Computed values

With GGA-PBEsol, we obtain for ordered Rb₀.₅Na₀.₅AgSe in C2/m a bulk modulus B of 10 GPa.
With SevenNet-0 (machine-learned potential), we obtain for Mg3LuSc2N3O3 in C2/m a bulk modulus B of 164 GPa.
Calculations on Ti4CoAu3 in P4/mmm with MACE-MPA-0 (machine-learned potential) yield a bulk modulus B of 133 GPa.
Calculations on ordered MgGeSb₀.₅P₀.₅As in P1 with SevenNet-0 (machine-learned potential) yield a bulk modulus B of 46 GPa.
Calculations on Y₄ZrN₅ in I4/m with GGA-PBEsol yield a bulk modulus B of 190 GPa.
With GGA-PBEsol, we obtain for Cd4Sn3S7 in Imm2 a bulk modulus B of 72 GPa.
Calculations on Mg₂Pd in Fm-3m with CHGNet 0.3.0 (machine-learned potential) yield a bulk modulus B of 45 GPa.
With SevenNet-l3i5 (machine-learned potential), we obtain for delta1-MoN a bulk modulus B of 355 GPa. Measurements on MoN (P63mc) find a bulk modulus of 345 GPa (powder, synchrotron X-ray diffraction in a diamond anvil cell).
With r2SCAN meta-GGA, we obtain for Ba3Mg2Cu2Sb4 in P-3m1 a bulk modulus B of 44 GPa.
Calculations on GaAsO₄ in P2₁/c with SevenNet-l3i5 (machine-learned potential) yield a bulk modulus B of 182 GPa.
Calculations on Rb₂TlBr₃ in Immm with PET-OMat-S (machine-learned potential) yield a bulk modulus B of 13 GPa.
Calculations on Zr₆RuCd₂ in P-62m with GGA-PBEsol yield a bulk modulus B of 103 GPa.
Calculations on Zr₅SnN₈ in F-43m with GGA-PBEsol yield a bulk modulus B of 209 GPa.
Calculations on TiWCo9Cu in R3m with r2SCAN meta-GGA (remark: doubtful) yield a bulk modulus B of 220 GPa.
Calculations on HfMnRhCo in F-43m with GGA-PBEsol yield a bulk modulus B of 185 GPa.
Calculations on AuCu3Sn4 in P-3m1 with PET-MAD-S 1.6 (machine-learned potential) yield a bulk modulus B of 83 GPa.
Calculations on ordered In₀.₅Al₀.₅As₀.₅Sb₀.₅ in Pmc2₁ (using the InAlPSb cell parameters) with PET-OMAD-S (machine-learned potential) yield a bulk modulus B of 67 GPa.
Calculations on NaPbRhH₆ in F-43m with BEEF-vdW yield a bulk modulus B of 38 GPa.
With PET-MAD-S 1.6 (machine-learned potential), we obtain for In3Au2Sb5 in C2/m a bulk modulus B of 54 GPa.
Calculations on Mn₄Fe₃Al in Immm with MACE-MPA-0 (machine-learned potential) yield a bulk modulus B of 142 GPa.
Calculations on TaRhCu₄ in F-43m with SevenNet-l3i5 (machine-learned potential) yield a bulk modulus B of 213 GPa.
With MACE-MPA-0 (machine-learned potential), we obtain for Ni₄Cu₃In₃ in P2/m a bulk modulus B of 102 GPa.
With EAM (force field), we obtain for WAu₅ in Cmmm (remark: doubtful: it relaxed to a cell whose proportions differ from the given one's by over 8%) a bulk modulus B of 160 GPa.
Calculations on α-Al with GGA-PBEsol yield a bulk modulus B of 83 GPa. When it is measured, the bulk modulus is 72 GPa (approximate value).
With vdW-DF-cx, we obtain for MgTiIrAl in F-43m a bulk modulus B of 159 GPa.
With PET-OMAD-S (machine-learned potential), we obtain for InGaAl₅Sb₇ in R3m a bulk modulus B of 49 GPa.
With r2SCAN meta-GGA, we obtain for CsMgIrCl₆ in P312 a bulk modulus B of 21 GPa.
Calculations on ordered Mg₀.₄Hg₀.₂Zn₀.₄Te in I-4m2 with PET-MAD-S 1.6+D3(BJ) (machine-learned potential) yield a bulk modulus B of 42 GPa.
With r2SCAN meta-GGA, we obtain for IrRu₄Ag in P3m1 (using the IrCo₄Ag cell parameters) a bulk modulus B of 488 GPa.
With PET-OMat-S (machine-learned potential), we obtain for BaOsFeO₆ in P-31m a bulk modulus B of 65 GPa.
Calculations on MnFePtNi₅ in Amm2 (using the MnFeCoNi₅ cell parameters) with MACE-MPA-0 (machine-learned potential) yield a bulk modulus B of 281 GPa.
Calculations on NaBiTa₂O₆ in Fm-3m with MACE-MPA-0 (machine-learned potential) yield a bulk modulus B of 192 GPa.